Relaxed structures from a DFT study of Cr on C's site in Si2CN4 (Aea2)

They can include metastable forms and reference structures, such as a clean host or a free molecule. Learned potentials proposed many of the starting structures, and made any amorphous part.

A periodic cell (C23CrN96Si48, charge +1, atomic moments summing to 0.9 μB), relaxed in r2SCAN:
168
Lattice="0 -13.9259 0 0 0 -14.5487 10.9346 -6.963 -7.2743" pbc="T T T"
N 10.257 -17.14 -21.082
N 8.792 -7.952 -19.93
Si 8.841 -9.729 -19.527
C 8.34 -6.873 -19.481
Si 7.636 -18.024 -19.384
Si 10.408 -16.77 -19.417
N 10.76 -15.143 -19.166
N 7.944 -5.805 -19.13
C 10.919 -13.961 -19.034
N 8.887 -17.11 -18.651
N 7.528 -10.436 -18.665
N 10.3 -10.11 -18.693
Si 8.726 -16.645 -16.99
Si 7.707 -10.955 -17.011
Si 4.907 -9.748 -16.957
Si 10.443 -9.715 -17.006
Si 6.005 -4.098 -16.959
C 8.229 -13.799 -16.878
N 8.105 -12.599 -16.908
N 10.779 -8.071 -16.851
N 8.356 -15 -16.814
C 10.92 -20.804 -16.748
N 5.177 -8.101 -16.67
C 5.439 -6.923 -16.725
N 5.705 -5.746 -16.733
N 7.516 -17.611 -16.226
N 10.242 -16.99 -16.236
N 6.19 -10.664 -16.234
N 3.409 -10.222 -16.231
N 8.932 -10.038 -16.225
N 4.771 -3.163 -16.215
Si 7.691 -17.969 -14.551
Si 10.401 -16.631 -14.557
Si 0.449 -11.264 -14.571
Si 6.047 -11.088 -14.563
Si 2.299 -4.339 -14.556
Si 4.91 -16.723 -14.541
Si 3.198 -9.94 -14.548
Si 8.762 -9.675 -14.546
N 5.802 -12.746 -14.354
N 2.829 -5.932 -14.359
N 0.168 -1.566 -14.401
N 5.201 -15.083 -14.259
N 10.793 -15.015 -14.289
C 5.497 -13.914 -14.334
N 8.394 -8.05 -14.296
C 2.773 -7.14 -14.323
C 8.247 -6.853 -14.321
N 8.107 -5.657 -14.286
N 2.723 -8.343 -14.228
N 6.166 -17.656 -13.811
N 8.885 -16.974 -13.798
N 2.003 -10.986 -13.817
N 7.538 -10.639 -13.79
N 4.748 -10.218 -13.821
N 10.268 -10.034 -13.775
N 0.75 -4.166 -13.771
N 3.419 -3.265 -13.796
Si 4.903 -9.775 -12.168
Si 8.73 -16.645 -12.115
Si 2.178 -11.195 -12.105
Si 7.708 -10.983 -12.105
Si 10.454 -9.703 -12.093
Si 0.566 -4.261 -12.055
Si 6.006 -4.118 -12.148
Si 3.26 -2.867 -12.131
N 5.231 -8.125 -11.968
C 5.447 -6.939 -11.955
N 2.838 -15.179 -11.897
C 8.26 -13.805 -11.851
N 5.667 -5.754 -11.884
N 8.373 -15.009 -11.818
C 2.689 -13.987 -11.84
N 8.156 -12.599 -11.82
N 10.926 -8.115 -11.774
N 2.532 -12.796 -11.71
N 0.132 -5.813 -11.558
N 7.517 -17.659 -11.386
N 10.24 -17.062 -11.377
N 0.669 -10.772 -11.37
N 6.168 -10.668 -11.394
N 3.4 -10.172 -11.407
N 4.788 -3.168 -11.381
N 8.899 -9.944 -11.329
N 2.079 -3.85 -11.349
Si 7.638 -18.076 -9.733
Si 10.41 -16.838 -9.684
Si 4.952 -16.692 -9.719
Si 0.509 -11.045 -9.677
Si 6.004 -11.032 -9.729
Si 3.251 -9.747 -9.742
Si 2.235 -4.116 -9.657
Si 8.838 -9.753 -9.615
N 7.921 -5.877 -9.589
N 5.355 -15.064 -9.482
C 5.521 -13.869 -9.503
N 5.698 -12.675 -9.469
N 2.896 -8.107 -9.544
C 2.749 -6.915 -9.447
N 10.739 -15.235 -9.286
N 0.107 -12.65 -9.325
C 8.359 -6.947 -9.305
N 2.609 -5.724 -9.291
N 6.154 -17.69 -8.953
N 2.033 -10.677 -8.956
N 7.501 -10.608 -8.952
N 10.283 -10.407 -8.961
N 4.765 -10.099 -8.973
N 3.445 -3.104 -8.953
N 8.903 -17.248 -8.936
N 8.858 -8.037 -8.917
N 0.713 -3.696 -8.945
Si 8.74 -16.802 -7.279
Si 7.639 -11.148 -7.318
Si 2.194 -11.026 -7.282
Si 10.528 -10.162 -7.291
Si 4.933 -9.736 -7.298
Si 5.971 -4.098 -7.268
Si 0.542 -4.044 -7.267
Si 3.286 -2.726 -7.282
N 10.572 -19.767 -7.172
C 8.13 -13.99 -7.16
N 7.897 -12.809 -7.21
N 8.346 -15.173 -7.071
Cr 9.955 -7.381 -7.137
C 5.436 -6.913 -7.056
N 2.91 -15.031 -7.025
C 2.736 -13.839 -7.044
N 2.563 -12.648 -7.002
N 5.341 -8.114 -7.042
C 0.004 -6.855 -7.037
N 0.149 -5.66 -6.997
N 5.553 -5.713 -7.01
N 8.973 -10.352 -6.563
N 7.508 -17.748 -6.519
N 0.679 -10.652 -6.543
N 6.168 -10.69 -6.54
N 3.425 -10.072 -6.533
N 2.068 -3.696 -6.541
N 4.8 -3.08 -6.518
Si 0.519 -11.048 -4.881
Si 2.24 -4.099 -4.884
Si 4.934 -16.641 -4.834
Si 6.035 -10.988 -4.849
Si 3.253 -9.736 -4.85
N 2.671 -5.715 -4.657
N 5.289 -15.001 -4.571
C 0.058 -13.876 -4.607
C 5.559 -13.823 -4.587
N 0.122 -12.674 -4.647
N 2.852 -8.119 -4.575
C 2.759 -6.918 -4.645
N 5.845 -12.648 -4.549
N 6.144 -17.642 -4.091
N 2.037 -10.726 -4.123
N 4.771 -10.091 -4.098
N 0.707 -3.799 -4.13
N 3.425 -3.119 -4.096
Si 2.205 -11.176 -2.468
Si 0.607 -4.298 -2.494
Si 3.243 -2.85 -2.401
N 2.604 -12.8 -2.289
N 0.329 -5.946 -2.337
C 2.693 -13.998 -2.203
C 0.064 -7.11 -2.202
N 2.782 -15.192 -2.067
N 0.682 -10.882 -1.697
N 2.083 -3.916 -1.678

A periodic cell (C11CrN48Si24, charge +2), relaxed in r2SCAN with forces of up to 0.10 eV/Å left:
84
Lattice="10.9346 0 0 5.4673 -6.963 -7.2743 5.4673 6.963 -7.2743" pbc="T T T"
C 16.389 -0.004 -14.266
Cr 10.923 -0.006 -13.065
N 9.181 -0.801 -12.214
N 12.665 0.79 -12.213
C 13.376 -0.236 -12.017
C 19.403 0.224 -12.019
N 13.956 -1.252 -11.836
N 18.82 1.238 -11.84
Si 7.698 -4.085 -9.763
Si 14.15 4.076 -9.763
Si 13.152 -4.201 -9.697
Si 10.438 -2.833 -9.689
Si 15.871 -2.835 -9.736
Si 11.409 2.822 -9.687
Si 16.911 2.826 -9.736
Si 8.695 4.192 -9.699
C 16.39 -0.004 -9.555
N 16.282 -1.207 -9.542
N 16.499 1.199 -9.535
N 10.853 -1.21 -9.436
C 10.924 -0.005 -9.434
N 10.993 1.2 -9.424
N 11.626 -3.84 -8.96
N 17.089 -3.817 -8.984
N 8.896 -3.151 -8.966
N 14.355 -3.177 -8.976
N 12.952 3.142 -8.966
N 7.493 3.169 -8.976
N 10.221 3.83 -8.961
N 15.693 3.809 -8.985
Si 11.455 -4.158 -7.28
Si 5.924 -4.093 -7.315
Si 8.691 -2.862 -7.286
Si 14.17 -2.744 -7.319
Si 7.678 2.736 -7.319
Si 13.156 2.853 -7.286
Si 10.392 4.149 -7.281
Si 15.924 4.084 -7.315
N 13.769 -1.124 -7.093
N 8.075 1.115 -7.097
C 8.132 -0.089 -7.045
C 13.715 0.08 -7.044
N 10.717 5.771 -6.953
N 11.125 -5.778 -6.944
N 8.18 -1.293 -6.94
N 13.667 1.284 -6.941
N 5.295 -5.659 -6.721
N 5.618 5.652 -6.728
N 7.475 -3.924 -6.58
N 10.214 -3.19 -6.555
N 15.7 -3.067 -6.558
N 6.148 3.058 -6.557
N 11.634 3.183 -6.555
N 14.373 3.913 -6.581
N 12.971 -3.733 -6.544
N 8.877 3.724 -6.545
Si 7.52 -4.281 -4.908
Si 13.072 -4.015 -4.867
Si 4.906 -2.785 -4.853
Si 10.309 -2.82 -4.883
Si 6.007 2.774 -4.853
Si 11.539 2.812 -4.883
Si 8.774 4.004 -4.867
Si 14.328 4.27 -4.91
N 10.508 -1.146 -4.621
C 5.457 -0.005 -4.553
C 10.923 -0.004 -4.639
N 11.338 1.138 -4.617
N 5.306 -1.198 -4.518
N 5.606 1.188 -4.513
N 6.079 -3.823 -4.11
N 11.583 -3.693 -4.117
N 8.837 -3.45 -4.138
N 3.392 -3.148 -4.109
N 7.521 3.135 -4.108
N 13.01 3.441 -4.138
N 10.264 3.686 -4.118
N 4.834 3.811 -4.111
N 8.268 -1.255 -2.396
N 2.642 1.246 -2.403
C 8.184 -0.055 -2.301
C 2.729 0.046 -2.305
N 2.812 -1.153 -2.163
N 8.101 1.144 -2.16

A periodic cell (C11CrN48Si24, atomic moments summing to 1.6 μB), relaxed in r2SCAN with forces of up to 0.25 eV/Å left:
84
Lattice="10.9346 0 0 5.4673 -6.963 -7.2743 5.4673 6.963 -7.2743" pbc="T T T"
C 16.325 0.028 -14.339
Cr 11.824 -0.297 -13.46
N 13.531 -1.066 -12.138
N 19.319 -1.244 -11.972
C 19.111 -0.058 -11.941
C 13.699 0.137 -11.91
N 18.905 1.13 -11.847
N 13.731 1.328 -11.761
N 15.658 -3.01 -11.389
Si 7.638 -4.157 -9.715
Si 13.136 -4.138 -9.708
Si 10.386 -2.875 -9.749
Si 15.854 -2.794 -9.674
Si 11.448 2.795 -9.713
Si 16.919 2.818 -9.729
Si 8.704 4.12 -9.723
N 10.758 -1.23 -9.584
C 10.911 -0.034 -9.558
Si 14.189 4.17 -9.648
N 11.072 1.161 -9.495
N 16.572 1.185 -9.508
C 16.406 -0.003 -9.442
N 16.234 -1.191 -9.321
N 11.615 -3.795 -8.958
N 17.067 -3.797 -8.952
N 8.883 -3.204 -8.967
N 14.333 -3.159 -8.952
N 7.486 3.167 -8.959
N 12.956 3.152 -8.957
N 10.22 3.763 -8.97
N 15.69 3.721 -8.937
Si 6.041 -4.169 -7.257
Si 11.448 -4.136 -7.279
Si 14.195 -2.862 -7.264
Si 8.759 -2.785 -7.302
Si 13.039 2.745 -7.284
Si 7.684 2.763 -7.295
Si 10.35 4.165 -7.303
Si 15.858 3.897 -7.236
N 8.382 -1.163 -7.094
C 8.364 0.037 -7.126
N 8.375 1.242 -7.104
N 10.713 5.795 -7.056
N 10.983 -5.737 -7.005
C 13.544 -0.077 -7.027
N 13.24 1.089 -7.047
N 13.826 -1.246 -6.948
N 5.964 -5.782 -6.85
N 5.487 5.357 -6.668
N 6.122 2.818 -6.554
N 12.975 -3.845 -6.536
N 7.541 -3.674 -6.501
N 15.706 -3.235 -6.538
N 10.271 -3.113 -6.532
N 11.553 3.209 -6.528
N 14.319 3.589 -6.526
N 8.819 3.846 -6.55
Si 13.115 -4.198 -4.859
Si 4.916 -2.874 -4.871
Si 10.424 -2.728 -4.852
Si 14.181 4.069 -4.886
Si 8.66 4.223 -4.887
Si 7.709 -4.013 -4.837
Si 6.01 2.695 -4.837
Si 11.381 2.901 -4.845
N 5.26 -1.245 -4.619
N 10.868 -1.11 -4.622
C 10.888 0.097 -4.603
C 5.519 -0.075 -4.524
N 10.905 1.304 -4.528
N 5.789 1.091 -4.362
N 6.166 -3.795 -4.107
N 11.608 -3.756 -4.122
N 3.415 -3.248 -4.111
N 8.894 -3.027 -4.081
N 7.49 3.24 -4.104
N 12.91 3.196 -4.105
N 4.741 3.643 -4.126
C 2.719 -0.017 -2.258
N 2.573 1.179 -2.256
N 2.877 -1.212 -2.208
N 8.094 1.207 -2.214
C 8.227 0.012 -2.132
N 8.354 -1.183 -1.999

A periodic cell (C11CrN48Si24, atomic moments summing to 1.6 μB), relaxed in r2SCAN with forces of up to 0.19 eV/Å left:
84
Lattice="10.9346 0 0 5.4673 -6.963 -7.2743 5.4673 6.963 -7.2743" pbc="T T T"
C 16.332 0.065 -14.255
N 19.393 -1.104 -12.001
C 19.217 0.087 -11.95
N 13.756 -1.176 -11.76
C 13.604 0.02 -11.824
N 13.458 1.217 -11.824
N 19.048 1.279 -11.84
Si 7.677 -4.007 -9.753
Si 13.105 -4.177 -9.672
Si 10.404 -2.766 -9.715
Si 15.835 -2.823 -9.702
Si 16.927 2.779 -9.71
Si 11.375 2.882 -9.675
Si 14.173 4.113 -9.653
Si 8.636 4.24 -9.647
N 10.777 -1.13 -9.487
C 16.414 -0.033 -9.478
C 10.852 0.075 -9.463
N 16.737 1.125 -9.501
N 16.103 -1.191 -9.4
N 10.918 1.279 -9.38
N 17.119 -3.71 -8.968
N 11.601 -3.736 -8.937
N 14.35 -3.24 -8.938
N 8.893 -3.119 -8.934
N 7.466 3.217 -8.916
N 12.9 3.192 -8.935
N 15.657 3.622 -8.928
N 10.185 3.936 -8.942
Cr 6.422 6.536 -7.716
N 5.906 -5.848 -7.361
Si 6.021 -4.18 -7.298
Si 11.437 -4.084 -7.259
Si 14.195 -2.848 -7.275
Si 7.671 2.775 -7.252
Si 13.047 2.791 -7.268
Si 8.707 -2.78 -7.249
Si 15.877 3.915 -7.237
Si 10.326 4.218 -7.24
C 8.304 0.031 -7.069
C 13.613 -0.031 -7.065
N 8.344 1.236 -7.097
N 11.022 -5.704 -6.991
N 8.289 -1.17 -6.986
N 13.901 -1.201 -7.027
N 13.322 1.14 -7.047
N 10.694 5.835 -6.911
N 5.624 5.386 -6.83
N 7.5 -3.746 -6.495
N 12.945 -3.747 -6.501
N 15.684 -3.278 -6.516
N 10.23 -3.108 -6.505
N 6.105 2.823 -6.517
N 11.541 3.216 -6.529
N 14.319 3.689 -6.529
N 8.796 3.863 -6.502
Si 4.899 -2.815 -4.864
Si 14.218 4.203 -4.898
Si 7.626 -4.115 -4.821
Si 13.121 -4.08 -4.825
Si 10.361 -2.771 -4.821
Si 5.969 2.73 -4.801
Si 11.436 2.877 -4.848
Si 8.659 4.17 -4.814
N 5.338 -1.197 -4.709
C 10.938 0.048 -4.569
N 10.729 -1.142 -4.534
C 5.459 -0.015 -4.531
N 11.166 1.232 -4.533
N 5.577 1.163 -4.289
N 6.096 -3.766 -4.078
N 11.59 -3.751 -4.094
N 8.848 -3.148 -4.07
N 3.363 -3.038 -4.064
N 7.483 3.144 -4.077
N 12.939 3.337 -4.126
N 4.769 3.783 -4.109
N 10.193 3.802 -4.104
N 2.711 1.284 -2.439
C 2.69 0.108 -2.248
N 8.464 -1.207 -2.053
C 8.203 -0.029 -2.116
N 7.944 1.148 -2.121
N 2.57 -1.093 -1.925

A periodic cell (C23CrN96Si48, charge -2, atomic moments summing to 1.6 μB), relaxed in r2SCAN:
168
Lattice="0 -13.9259 0 0 0 -14.5487 10.9346 -6.963 -7.2743" pbc="T T T"
N 10.239 -16.94 -21.095
Si 7.653 -18.115 -19.409
Si 10.368 -16.711 -19.404
Si 8.761 -9.819 -19.43
N 8.378 -8.194 -19.161
C 8.182 -7.005 -19.176
N 7.96 -5.821 -19.113
N 10.575 -15.075 -19.039
C 10.925 -13.925 -19.021
N 8.862 -17.152 -18.655
N 7.509 -10.752 -18.662
N 10.242 -10.232 -18.656
Si 8.715 -16.765 -16.989
Si 7.677 -11.111 -16.991
Si 4.942 -9.788 -16.984
Si 10.414 -9.792 -17.007
Si 5.979 -4.142 -16.976
C 10.929 -20.882 -16.806
C 8.189 -13.939 -16.759
N 10.755 -8.151 -16.789
C 5.474 -6.966 -16.753
N 8.331 -15.136 -16.725
N 8.046 -12.742 -16.733
N 5.335 -8.163 -16.738
N 5.619 -5.771 -16.711
N 7.493 -17.714 -16.226
N 10.226 -17.112 -16.231
N 6.164 -10.752 -16.235
N 8.9 -10.151 -16.235
N 3.434 -10.135 -16.238
N 4.766 -3.174 -16.232
Si 10.382 -16.743 -14.565
Si 6.006 -11.106 -14.554
Si 3.276 -9.76 -14.558
Si 8.742 -9.78 -14.563
Si 7.642 -18.063 -14.549
Si 4.91 -16.73 -14.549
Si 0.508 -11.051 -14.531
Si 2.238 -4.157 -14.543
C 2.919 -6.915 -14.38
N 2.874 -5.711 -14.365
N 5.387 -15.124 -14.34
N 10.761 -15.111 -14.309
C 5.503 -13.926 -14.332
C 10.929 -13.917 -14.335
N 5.656 -12.731 -14.292
N 8.37 -8.15 -14.304
N 3.006 -8.112 -14.348
C 8.205 -6.956 -14.327
N 8.042 -5.762 -14.291
N 0.058 -12.595 -14.22
N 0.114 -1.503 -13.921
N 6.126 -17.719 -13.805
N 8.866 -17.092 -13.81
N 7.524 -10.737 -13.805
N 2.03 -10.622 -13.808
N 4.793 -10.141 -13.813
N 10.252 -10.134 -13.802
N 0.673 -4.091 -13.829
N 3.391 -3.102 -13.81
Cr 0.714 -13.949 -13.405
C 2.361 -13.991 -12.243
Si 2.181 -11.155 -12.161
Si 8.714 -16.737 -12.132
Si 7.669 -11.088 -12.124
Si 4.914 -9.788 -12.133
Si 10.4 -9.772 -12.124
Si 0.582 -4.203 -12.115
Si 5.966 -4.134 -12.122
Si 3.245 -2.651 -12.123
C 10.933 -20.875 -11.897
N 8.355 -15.106 -11.872
C 8.201 -13.91 -11.896
N 2.525 -12.729 -11.874
N 8.057 -12.714 -11.863
N 5.324 -8.163 -11.874
N 10.778 -8.144 -11.872
C 5.476 -6.967 -11.896
N 5.639 -5.773 -11.858
N 3.083 -14.976 -11.756
N 0.33 -5.81 -11.641
N 7.498 -17.7 -11.388
N 10.231 -17.095 -11.388
N 0.679 -10.66 -11.382
N 6.15 -10.744 -11.387
N 3.402 -10.12 -11.397
N 8.888 -10.124 -11.367
N 2.063 -3.725 -11.384
N 4.769 -3.166 -11.384
Si 7.659 -18.071 -9.712
Si 4.935 -16.715 -9.724
Si 10.392 -16.741 -9.705
Si 0.525 -11.092 -9.74
Si 5.983 -11.105 -9.715
Si 3.248 -9.769 -9.733
Si 8.744 -9.779 -9.675
Si 2.222 -4.108 -9.725
N 10.726 -15.104 -9.465
C 5.479 -13.921 -9.456
C 10.913 -13.915 -9.495
N 0.143 -12.723 -9.472
C 8.207 -6.963 -9.46
C 2.75 -6.934 -9.477
N 8.027 -5.773 -9.476
N 5.367 -15.118 -9.387
N 5.626 -12.724 -9.429
N 8.363 -8.157 -9.406
N 2.893 -8.132 -9.447
N 2.611 -5.736 -9.437
N 6.146 -17.71 -8.962
N 8.876 -17.107 -8.963
N 2.025 -10.717 -8.958
N 7.499 -10.744 -8.963
N 4.763 -10.133 -8.966
N 0.706 -3.762 -8.952
N 10.248 -10.16 -8.934
N 3.432 -3.154 -8.949
Si 8.71 -16.743 -7.285
Si 2.183 -11.09 -7.294
Si 7.648 -11.122 -7.293
Si 4.918 -9.776 -7.293
Si 0.542 -4.129 -7.285
Si 5.993 -4.14 -7.29
Si 3.271 -2.802 -7.283
Si 10.461 -9.886 -7.221
N 8.174 -15.155 -7.061
C 8.075 -13.956 -7.08
C 5.435 -6.954 -7.053
N 2.885 -15.105 -7.001
C 2.724 -13.911 -7.047
N 7.948 -12.76 -7.041
N 2.559 -12.716 -7.021
N 5.28 -8.149 -7.019
N 0.162 -5.76 -7.027
N 5.581 -5.759 -7.023
N 7.514 -17.753 -6.536
N 0.671 -10.735 -6.534
N 6.137 -10.736 -6.539
N 8.891 -10.226 -6.537
N 3.405 -10.131 -6.535
N 2.053 -3.772 -6.528
N 4.784 -3.163 -6.529
Si 4.935 -16.742 -4.852
Si 0.522 -11.088 -4.856
Si 5.997 -11.098 -4.865
Si 3.26 -9.775 -4.858
Si 2.2 -4.126 -4.852
N 5.31 -15.116 -4.583
C 5.465 -13.921 -4.621
N 0.155 -12.718 -4.6
N 5.618 -12.726 -4.6
N 2.901 -8.143 -4.594
C 2.74 -6.948 -4.623
N 2.58 -5.754 -4.594
N 6.141 -17.72 -4.106
N 2.036 -10.727 -4.111
N 4.776 -10.139 -4.114
N 0.687 -3.77 -4.104
N 3.416 -3.16 -4.105
Si 2.189 -11.082 -2.423
Si 0.533 -4.132 -2.421
Si 3.25 -2.802 -2.422
N 2.889 -15.102 -2.166
C 2.726 -13.907 -2.208
N 2.585 -12.711 -2.217
N 0.163 -5.763 -2.202
N 0.695 -10.689 -1.688
N 2.043 -3.777 -1.677

A periodic cell (C11CrN48Si24, charge -2, atomic moments summing to 1.6 μB), relaxed in r2SCAN with forces of up to 0.29 eV/Å left:
84
Lattice="10.9346 0 0 5.4673 -6.963 -7.2743 5.4673 6.963 -7.2743" pbc="T T T"
C 16.388 -0.003 -14.317
N 19.256 -1.225 -11.94
C 13.647 0.035 -11.891
C 19.147 -0.024 -11.924
N 13.538 1.24 -11.857
N 13.789 -1.163 -11.847
N 19.017 1.173 -11.835
Si 13.128 -4.333 -9.712
Si 7.652 -4.08 -9.692
Si 10.432 -2.821 -9.715
Si 15.801 -2.82 -9.705
Si 16.949 2.734 -9.708
Si 11.448 2.862 -9.719
Si 8.698 4.182 -9.705
Si 14.241 4.237 -9.643
N 10.796 -1.179 -9.465
C 10.95 0.019 -9.5
C 16.389 -0.046 -9.49
N 16.886 1.052 -9.485
N 11.104 1.215 -9.47
N 15.896 -1.146 -9.444
N 11.62 -3.807 -8.953
N 14.343 -3.317 -8.95
N 8.912 -3.156 -8.953
N 7.498 3.212 -8.954
N 12.932 3.271 -8.959
N 10.207 3.794 -8.953
N 17.127 -3.59 -8.947
N 15.659 3.507 -8.944
Si 11.459 -4.157 -7.281
Si 5.942 -4.046 -7.277
Si 14.163 -2.852 -7.307
Si 8.742 -2.803 -7.273
Si 7.68 2.811 -7.286
Si 13.091 2.796 -7.313
Si 15.888 4.007 -7.287
Si 10.377 4.146 -7.275
N 13.583 -1.266 -7.158
C 13.5 -0.063 -7.189
N 13.381 1.135 -7.18
N 5.37 -5.567 -7.111
C 8.326 0.032 -7.098
N 8.29 1.235 -7.124
N 11.027 -5.767 -6.983
N 8.386 -1.17 -7.022
N 5.41 5.542 -6.965
N 10.8 5.761 -7.023
N 12.981 -3.842 -6.523
N 7.496 -3.719 -6.527
N 10.254 -3.172 -6.52
N 15.703 -2.961 -6.533
N 6.148 2.943 -6.544
N 11.584 3.159 -6.528
N 14.352 3.615 -6.515
N 8.852 3.833 -6.527
Si 7.656 -4.094 -4.855
Si 5.993 2.778 -4.851
Si 14.214 4.109 -4.892
Si 13.132 -4.179 -4.85
Si 4.902 -2.766 -4.841
Si 10.396 -2.821 -4.834
Si 11.449 2.827 -4.844
Si 8.682 4.163 -4.844
N 10.877 -1.21 -4.602
C 10.971 -0.007 -4.603
N 11.092 1.193 -4.564
C 5.4 0.009 -4.48
N 5.483 1.206 -4.509
N 5.279 -1.188 -4.386
N 6.122 -3.766 -4.124
N 11.6 -3.841 -4.112
N 3.384 -3.164 -4.107
N 8.861 -3.096 -4.091
N 7.499 3.154 -4.104
N 12.971 3.186 -4.105
N 4.786 3.788 -4.112
N 10.221 3.801 -4.116
N 7.817 0.967 -2.391
N 2.895 -1.141 -2.191
C 2.689 0.048 -2.183
N 2.492 1.237 -2.134
N 8.827 -1.137 -1.849
C 8.649 0.183 -1.756
Cr 10.138 -0.026 -0.447

A periodic cell (C11CrN48Si24, charge -3, atomic moments summing to 0.8 μB), relaxed in r2SCAN with forces of up to 0.23 eV/Å left:
84
Lattice="10.9346 0 0 5.4673 -6.963 -7.2743 5.4673 6.963 -7.2743" pbc="T T T"
C 16.409 0.002 -14.301
Cr 10.952 -0.008 -13.228
C 12.839 -0.063 -12.213
C 19.989 0.054 -12.225
N 13.347 -1.255 -11.989
N 19.473 1.244 -12.006
N 19.364 -1.078 -11.909
N 13.465 1.068 -11.898
Si 13.146 -4.221 -9.712
Si 7.679 -4.054 -9.731
Si 10.442 -2.816 -9.722
Si 15.838 -2.804 -9.734
Si 11.451 2.818 -9.72
Si 16.992 2.782 -9.734
Si 14.226 4.045 -9.728
Si 8.741 4.211 -9.712
C 10.943 0.003 -9.456
C 16.419 -0.013 -9.471
N 10.851 -1.2 -9.403
N 16.069 -1.164 -9.417
N 16.767 1.138 -9.424
N 11.033 1.206 -9.395
N 11.638 -3.812 -8.953
N 17.115 -3.682 -8.97
N 14.365 -3.259 -8.96
N 8.925 -3.141 -8.95
N 12.969 3.145 -8.952
N 7.534 3.232 -8.962
N 15.718 3.657 -8.965
N 10.255 3.819 -8.957
Si 11.503 -4.15 -7.268
Si 6.009 -4.071 -7.275
Si 8.773 -2.804 -7.265
Si 14.202 -2.842 -7.296
Si 7.698 2.83 -7.294
Si 13.116 2.798 -7.268
Si 15.891 4.047 -7.27
Si 10.386 4.153 -7.268
N 13.696 -1.233 -7.126
C 8.318 0.028 -7.09
C 13.575 -0.037 -7.098
N 8.222 1.227 -7.124
N 11.071 -5.763 -7.011
N 8.43 -1.168 -6.995
N 13.433 1.156 -7.011
N 10.81 5.768 -7.012
N 5.59 -5.615 -6.918
N 5.377 5.588 -6.903
N 13.016 -3.817 -6.537
N 7.538 -3.719 -6.533
N 10.296 -3.162 -6.53
N 15.736 -3.025 -6.547
N 6.162 2.999 -6.541
N 11.595 3.164 -6.533
N 14.359 3.697 -6.532
N 8.875 3.815 -6.535
Si 7.666 -4.289 -4.882
Si 13.288 -4.272 -4.865
Si 8.605 4.265 -4.86
Si 14.23 4.279 -4.885
Si 10.444 -2.873 -4.836
Si 4.946 -2.802 -4.847
Si 6.014 2.788 -4.839
Si 11.452 2.868 -4.84
N 10.769 -1.202 -4.566
C 10.948 -0.002 -4.588
N 11.126 1.198 -4.562
N 5.404 -1.205 -4.519
C 5.478 -0.006 -4.55
N 5.551 1.194 -4.503
N 6.154 -3.782 -4.109
N 11.696 -3.846 -4.135
N 8.917 -3.282 -4.124
N 3.41 -3.067 -4.112
N 7.554 3.052 -4.113
N 12.977 3.276 -4.124
N 4.806 3.775 -4.11
N 10.201 3.838 -4.137
N 8.407 -1.27 -2.224
C 8.208 -0.082 -2.189
C 2.753 0.072 -2.199
N 2.601 1.266 -2.244
N 2.919 -1.122 -2.116
N 7.986 1.103 -2.115

A periodic cell (C11CrN48Si24, charge -1, atomic moments summing to 0.8 μB), relaxed in r2SCAN with forces of up to 0.26 eV/Å left:
84
Lattice="10.9346 0 0 5.4673 -6.963 -7.2743 5.4673 6.963 -7.2743" pbc="T T T"
C 16.391 0.023 -14.291
N 19.222 -1.227 -11.929
C 13.643 0.027 -11.857
C 19.142 -0.025 -11.922
N 13.74 -1.177 -11.831
N 13.56 1.234 -11.812
N 19.04 1.178 -11.849
Si 13.11 -4.272 -9.658
Si 7.684 -4.043 -9.691
Si 10.431 -2.754 -9.697
Si 15.823 -2.779 -9.7
Si 16.983 2.777 -9.679
Si 11.479 2.916 -9.695
Si 8.729 4.215 -9.7
Si 14.298 4.252 -9.654
N 10.799 -1.112 -9.47
C 16.374 0.003 -9.458
C 10.969 0.084 -9.473
N 15.901 -1.106 -9.448
N 16.841 1.113 -9.414
N 11.139 1.278 -9.415
N 17.159 -3.538 -8.955
N 11.618 -3.736 -8.929
N 14.366 -3.298 -8.936
N 8.917 -3.095 -8.939
N 7.537 3.239 -8.934
N 12.97 3.362 -8.938
N 15.722 3.616 -8.902
N 10.243 3.862 -8.943
N 16.503 -5.715 -7.467
Si 6.004 -4.112 -7.333
Si 11.449 -4.129 -7.268
Si 14.196 -2.881 -7.279
Si 8.737 -2.783 -7.253
N 13.356 1.107 -7.289
Si 7.698 2.846 -7.265
Si 13.091 2.777 -7.31
Si 10.403 4.176 -7.252
C 13.587 -0.071 -7.178
Si 15.838 4.032 -7.217
N 8.181 1.238 -7.053
N 10.998 -5.738 -6.998
N 13.8 -1.25 -7.036
N 8.338 -1.166 -6.956
C 8.255 0.036 -7.034
N 10.84 5.782 -6.963
N 16.001 5.635 -6.762
N 7.519 -3.769 -6.522
N 12.973 -3.823 -6.508
N 15.714 -3.184 -6.518
N 10.255 -3.141 -6.505
N 6.181 3.104 -6.505
N 11.593 3.153 -6.522
N 14.348 3.55 -6.476
N 8.88 3.844 -6.506
Si 4.932 -2.808 -4.858
Si 14.212 4.116 -4.87
Si 13.149 -4.17 -4.834
Si 7.689 -4.105 -4.837
Si 10.428 -2.8 -4.828
Si 6.004 2.807 -4.822
Si 11.458 2.839 -4.83
Si 8.697 4.163 -4.821
N 5.301 -1.187 -4.584
N 10.91 -1.193 -4.599
C 5.421 0.012 -4.602
C 10.984 0.011 -4.59
N 5.516 1.211 -4.573
N 11.073 1.214 -4.519
N 11.623 -3.818 -4.087
N 6.164 -3.749 -4.102
N 3.417 -3.163 -4.094
N 8.893 -3.092 -4.078
N 7.523 3.132 -4.07
N 12.98 3.189 -4.098
N 4.792 3.809 -4.088
N 10.239 3.829 -4.105
N 2.887 -1.11 -2.205
C 2.734 0.089 -2.193
N 7.747 1.023 -2.187
N 2.578 1.284 -2.131
N 8.983 -1.04 -1.971
C 8.572 0.19 -1.682
Cr 10.265 -0.158 -0.663
